First-principles data

Compound & Space group & Case & Functional & Result & measured \\
\hline
Fe-Ni compound FeNi5 & P-3m1 & at 6 GPa & DFT (PBE) & lattice constant a 2.472 Å; lattice constant c 12.14 Å; density 9.033 g/cm³; mean distance to the nearest neighbour 2.467 Å; shortest distance from Fe to its first shell of neighbours 2.472 Å; longest distance from Fe to its first shell of neighbours 2.483 Å & - \\
Ti-Nb-Ru-Al compound TiNbRu4Al2 & R-3m & +0.5% biaxial strain in the (0001) plane & DFT (r2SCAN) & lattice constant a 4.338 Å; lattice constant c 21.05 Å; density 8.699 g/cm³; mean distance to the nearest neighbour 2.613 Å; shortest distance from Nb to its first shell of neighbours 2.635 Å; longest distance from Nb to its first shell of neighbours 2.655 Å & - \\
HfPtS2Te2 & - & freestanding sheet & DFT (PBE) & lattice constant a 3.724 Å; lattice constant b 6.270 Å; mean distance to the nearest neighbour 2.569 Å; height between the outermost atoms 3.783 Å; shortest distance from Hf to its first shell of neighbours 2.544 Å; longest distance from Hf to its first shell of neighbours 2.544 Å & - \\
lithium vanadium niobium oxide (Li3V3NbO8) & C2/m & -3% biaxial strain in the (001) plane & DFT (PBEsol) & lattice constant a 9.630 Å; lattice constant b 5.567 Å; lattice constant c 5.993 Å; density 4.819 g/cm³; mean distance to the nearest neighbour 2.015 Å; shortest distance from O to its first shell of neighbours 1.992 Å & - \\
TaMoAs2Cl2 & Cm & - & PBE+D3(BJ) & lattice constant a 12.29 Å; lattice constant b 3.250 Å; lattice constant c 5.732 Å; density 7.445 g/cm³; mean distance to the nearest neighbour 2.476 Å; β of the conventional cell 104.2 ° & - \\
orthorhombic Sb2O3 & Pccn & +3% biaxial strain in the (001) plane & DFT (PBEsol) & lattice constant a 5.051 Å; lattice constant b 12.63 Å; lattice constant c 5.365 Å; density 5.658 g/cm³; mean distance to the nearest neighbour 2.018 Å; shortest distance from Sb to its first shell of neighbours 2.006 Å & Sb2O3 (Pccn): a = 4.911, b = 12.464, c = 5.412 Å (diffraction, on the paper's own axes); unstrained Sb2O3 (valentinite, Pccn): density = 5.67 g/cm³ \\
potassium palladium carbide (K2PdC2) & P-3m1 & -1.2% uniaxial strain along [0001] & DFT (PBE) & lattice constant a 5.178 Å; lattice constant c 5.222 Å; density 2.857 g/cm³; mean distance to the nearest neighbour 2.116 Å; shortest distance from C to its first shell of neighbours 1.268 Å; longest distance from C to its first shell of neighbours 1.268 Å & unstrained K2PdC2 (P-3m1): a = 5.109 Å (295 K, synchrotron powder diffraction) \\
manganese selenide (MnSe) & I-4m2 & - & DFT (LDA) & lattice constant a 3.975 Å; lattice constant c 5.439 Å; density 5.175 g/cm³; mean distance to the nearest neighbour 2.408 Å; shortest distance from Se to its first shell of neighbours 2.408 Å; longest distance from Se to its first shell of neighbours 2.408 Å & MnSe (cubic, Fm-3m): density = 5.45 g/cm³ (298 K) \\
strontium ruthenium arsenide (SrRu2As2) & I4/mmm & - & DFT (PBEsol) & lattice constant a 4.165 Å; lattice constant c 10.98 Å; density 7.667 g/cm³; mean distance to the nearest neighbour 2.592 Å; shortest distance from Ru to its first shell of neighbours 2.410 Å; longest distance from Ru to its first shell of neighbours 2.410 Å & a = 4.171, c = 11.184 Å (ThCr2Si2-type tetragonal, powder XRD) \\
Pt2Si & P63/mmc & - & DFT (PBE) & lattice constant a 4.079 Å; lattice constant c 6.327 Å; density 15.24 g/cm³; mean distance to the nearest neighbour 2.516 Å; shortest distance from Si to its first shell of neighbours 2.355 Å; longest distance from Si to its first shell of neighbours 2.355 Å & Pt2Si (α, ZrH2 type, I4/mmm): density = 15.196 g/cm³ (at 34 at.% Si, X-ray density) \\
Eu-Ir-In compound EuIrIn & Pnma & - & PBE+U & lattice constant a 7.566 Å; lattice constant b 4.415 Å; lattice constant c 8.496 Å & - \\
titanium vanadium oxide (TiVO4) & I-4m2 & +0.5% uniaxial strain along [001] & DFT (PBE) & lattice constant a 3.765 Å; lattice constant c 9.610 Å; density 3.970 g/cm³; mean distance to the nearest neighbour 1.927 Å; shortest distance from V to its first shell of neighbours 1.920 Å; longest distance from V to its first shell of neighbours 1.955 Å & - \\
rhenium iridium copper nitride (ReIrCu2N6) & R-3 & at 12 GPa & DFT (PBEsol) & lattice constant a 5.029 Å; lattice constant c 13.25 Å; density 10.12 g/cm³; mean distance to the nearest neighbour 1.918 Å; shortest distance from Re to its first shell of neighbours 1.957 Å; longest distance from Re to its first shell of neighbours 1.957 Å & - \\
Ag-Cu-In-Sn compound Ag2Cu3InSn2 & Pm & +1% uniaxial strain along [010] & DFT (PBE) & lattice constant a 5.136 Å; lattice constant b 4.440 Å; lattice constant c 6.732 Å; density 8.357 g/cm³; mean distance to the nearest neighbour 2.710 Å; shortest distance from Sn to its first shell of neighbours 2.728 Å & - \\
Ti3C2Ge & P63/mmc & +1.6% biaxial strain in the (0001) plane & DFT (PBEsol) & lattice constant a 3.116 Å; lattice constant c 17.55 Å; density 5.405 g/cm³; mean distance to the nearest neighbour 2.216 Å; shortest distance from Ge to its first shell of neighbours 2.735 Å; longest distance from Ge to its first shell of neighbours 3.116 Å & unstrained Ti3C2Ge (P63/mmc): a = 3.07, c = 17.76 Å, density = 5.55 g/cm³ (theoretical density from lattice parameters) \\
hafnium titanium niobium nitride (HfTi3Nb2N6) & P3m1 & at 4 GPa & DFT (PBEsol) & lattice constant a 3.031 Å; lattice constant c 15.00 Å; density 8.241 g/cm³; mean distance to the nearest neighbour 2.139 Å; shortest distance from Hf to its first shell of neighbours 2.183 Å; longest distance from Hf to its first shell of neighbours 2.196 Å & - \\
ZrNbTi2Si4 & Pmmm & at 2.5 GPa & DFT (r2SCAN) & lattice constant a 3.646 Å; lattice constant b 4.472 Å; lattice constant c 7.569 Å; density 5.277 g/cm³; mean distance to the nearest neighbour 2.597 Å; mean distance from the Zr site to its 12 nearest neighbours 2.854 Å & - \\
B2NP & P3m1 & at 3 GPa & r2SCAN+D3(BJ) & lattice constant a 2.694 Å; lattice constant c 18.20 Å; density 2.901 g/cm³; mean distance to the nearest neighbour 1.677 Å; shortest distance from P to its first shell of neighbours 1.797 Å; longest distance from P to its first shell of neighbours 1.913 Å & - \\
lithium tantalum oxide (Li7TaO6) & R3 & +4.5% uniaxial strain along [0001] & DFT (LDA) & lattice constant a 5.370 Å; lattice constant c 15.04 Å; density 4.317 g/cm³; mean distance to the nearest neighbour 1.887 Å; shortest distance from Li to its first shell of neighbours 1.827 Å; longest distance from Li to its first shell of neighbours 2.059 Å & - \\
Ge5SiN8 & I-4 & - & DFT (r2SCAN) & lattice constant a 6.764 Å; lattice constant c 6.709 Å; density 5.445 g/cm³; mean distance to the nearest neighbour 1.804 Å; shortest distance from N to its first shell of neighbours 1.753 Å; longest distance from N to its first shell of neighbours 1.860 Å & - \\
Hg5Se4Te & I-4m2 & -2% uniaxial strain along [001] & DFT (PBEsol) & lattice constant a 4.450 Å; lattice constant c 30.13 Å; density 8.050 g/cm³; mean distance to the nearest neighbour 2.676 Å; shortest distance from Te to its first shell of neighbours 2.786 Å; longest distance from Te to its first shell of neighbours 2.786 Å & - \\
A15 V3Si & Pm-3n & -0.5% biaxial strain in the (111) plane & DFT (r2SCAN) & lattice constant a 4.671 Å; density 5.896 g/cm³; mean distance to the nearest neighbour 2.404 Å; shortest distance from Si to its first shell of neighbours 2.611 Å; longest distance from Si to its first shell of neighbours 2.611 Å; strain normal to the (111) plane 0.566 % & unstrained V3Si (A15, Pm-3n): a = 4.722 Å (with 0.25% Fe, Mn); unstrained V3Si (A15, Pm-3n): density = 5.69 g/cm³ (X-ray density, fast-neutron irradiated, 22.2e18 cm-2, from lattice parameter) \\
barium titanium oxide (BaTiO3) & I4/m & -2% biaxial strain in the (001) plane & DFT (r2SCAN) & lattice constant a 12.35 Å; lattice constant c 3.903 Å; density 5.205 g/cm³; mean distance to the nearest neighbour 1.975 Å; shortest distance from O to its first shell of neighbours 1.800 Å; longest distance from O to its first shell of neighbours 2.005 Å & unstrained BaTiO3 (phase not stated): density = 6.02 g/cm³ (with 0.45 wt% Fe2O3) \\
Ag-Cu-Al compound AgCu2Al & P3m1 & at 5 GPa & DFT (PBEsol) & lattice constant a 4.186 Å; lattice constant c 10.34 Å; density 8.320 g/cm³; mean distance to the nearest neighbour 2.492 Å; shortest distance from Ag to its first shell of neighbours 2.552 Å; longest distance from Ag to its first shell of neighbours 3.095 Å & - \\